Computed values

We ran GGA-PBEsol on Ca2HgSb (Fm-3m) (remark: without LO-TO splitting) and found that its highest zone-center phonon is 165 cm⁻¹.
When CsRbHfF6 (cesium rubidium hafnium fluoride) (P3m1) is calculated with PET-MAD-S 1.6 (machine-learned potential) (remark: without LO-TO splitting), the highest zone-center phonon is 567 cm⁻¹.
When a free-standing 2D crystal of TaTeSe is calculated with DFT-LDA (remark: without LO-TO splitting), the highest zone-center phonon is 245 cm⁻¹.
We ran MACE-MPA-0+D3(BJ) (machine-learned potential) on WMoS2Te2 (P-6m2) (+1.5% shear strain between [11-20] and [0001]) (remark: without LO-TO splitting) and found that its highest zone-center phonon is 404 cm⁻¹.
When L12 ScAl3 (Pm-3m) (+0.75% biaxial strain in the (001) plane) is calculated with GGA-PBE (remark: without LO-TO splitting), the highest zone-center phonon is 326 cm⁻¹.
When beta-moly disilicide (P6_222) is calculated with GGA-PBE (remark: without LO-TO splitting), the highest zone-center phonon is 405 cm⁻¹. When MoSi2 (I4/mmm) is measured, the highest zone-centre phonon is 440 cm⁻¹ (Raman scattering).
We ran PET-OMAD-S (machine-learned potential) on Cs2CuGaCl6 (P-3m1) (remark: without LO-TO splitting) and found that its highest zone-center phonon is 270 cm⁻¹.
We ran GGA-PBEsol on strontium digallide (SrGa2) (P6/mmm) (uniaxial strain ∥ [1-100]: -0.8%) (remark: without LO-TO splitting) and found that its highest zone-center phonon is 231 cm⁻¹.